Simulation summary

Compound	Space group	System	Theory	Theoretical band gap E$_g$ [eV]	experimental value
Sr$_2$LuNbO$_6$ (strontium lutetium niobium oxide)	P2$_1$/c, no. 14	(010) surface, 5.8 Å film	hybrid DFT (HSE06)	4.3	-
Ca$_4$Sn$_2$N (calcium tin nitride)	I4$_1$/amd, no. 141	(001) surface, 21.5 Å film	HSEsol	0.0	-
Ti$_6$HfIn intermetallic	Amm2, no. 38	-	SCAN+rVV10	0.0	-
LaOBr	-	(101) film, about 14 Å thick, with Sb for the outermost La	hybrid DFT (HSE06)	3.8	-
Ag$_2$BiSbSe$_4$(110) surface	Imma, no. 74	11.4 Å film	hybrid DFT (HSE06)	1.3	-
2H-WTe$_2$	-	-	hybrid DFT (HSE06)	1.3	WTe2 (1T' monolayer, Pmn21): band gap = 0.06 eV (monolayer, film, ARPES)
V$_5$GaAl$_2$ intermetallic	I4/mmm, no. 139	-	HISS	0.0	-
In$_3$Al$_2$P$_4$Sb	R3m, no. 160	-	DFT (PBEsol)	0.4	-
Pd$_4$As (palladium arsenide)	P-42$_1$c, no. 114	(001) surface, 5.7 Å film	hybrid DFT (HSE06)	0.0	-
La$_3$FeGa$_3$Ge$_2$ (lanthanum iron gallium germanide)	P-62m, no. 189	-	DFT (r2SCAN)	0.0	-
CoCrO$_4$ (cobalt chromium oxide)	Cmcm, no. 63	-	HSE12s	3.2	-
TaAlSi (tantalum aluminum silicide)	-	(0001) thin film, about 11 Å thick, with In for the outermost Al	DFT-LDA	0.0	-
K$_2$FeRuO$_6$ (potassium iron ruthenium oxide)	R3m, no. 160	-	SCAN+rVV10	0.0	-
Ti$_2$C (titanium carbide)	-	(100) thin film, about 10 Å thick	hybrid DFT (HSE06)	0.0	-
TaIrCu$_2$Ni$_2$ intermetallic	Imm2, no. 44	-	MS-PBEl	0.0	-
Sr2Pd	I4/mcm	(101) surface, 10.1 Å film	TASK	0.0	-
Ti$_3$W$_2$Zn intermetallic	-	(110) thin film, about 9 Å thick, with Zr for the outermost Ti	DFT (r2SCAN)	0.0	-
In$_3$GaPAs$_3$(11-20) surface	P3m1, no. 156	10.5 Å film	PBEsol+D3(BJ)	1.0	-
AuCuIn intermetallic	-	(001) thin film, about 14 Å thick (on the ordered crystal's own axes), with Sn for the outermost In	HISS	0.0	-
SnS	Cmc21	sheet, 2 layers	hybrid DFT (HSE06)	2.0	SnS (Pnma): optical gap = 1.41 eV (film, 4 layers, 1.8 nm, optical absorbance)
Zr$_2$NbCN$_2$	I4/mmm, no. 139	-	PBEsol+DMFT	0.0	-
ZrTiSi$_4$ (zirconium titanium silicide)	P-1, no. 2	(010) surface, 15.1 Å film	DFT (r2SCAN)	0.0	-
Rb$_2$CdO$_2$ (rubidium cadmium oxide)	Pbcn, no. 60	(001) surface, 6.3 Å film	DFT (PBEsol)	1.0	-
Rb2Be8As5P	P2/m	-	DFT (PBEsol)	0.0	-
YZr2Ga	-	(110) film, about 8 Å thick (on the ordered crystal's own axes)	MS-PBEl	0.0	-
Hf$_6$Zn$_7$ intermetallic	R-3m, no. 166	-	DFT (r2SCAN)	0.0	-
MgBi$_2$Te$_4$ (magnesium bismuth telluride)	R-3m, no. 166	-	r²SCAN+rVV10	1.0	-
Pd3In	Pmmn	(100) surface, 9.2 Å film	hybrid DFT (HSE06)	0.0	-
CuSnO3	R-3	-	PBEsol+DMFT	3.1	-
Zr$_3$CAs(110) surface	Cmcm, no. 63	13.3 Å film	DFT (PBEsol)	0.0	-
rutile HfO$_2$	P4$_2$/mnm, no. 136	-	hybrid DFT (HSE06)	5.7	HfO2 (phase not stated): band gap = 6.0 eV (gate dielectric)
CaIrP (calcium iridium phosphide)	-	(100) thin film, about 8 Å thick (on the ordered crystal's own axes), with Ba for the outermost Ca	hybrid DFT (HSE06)	0.0	-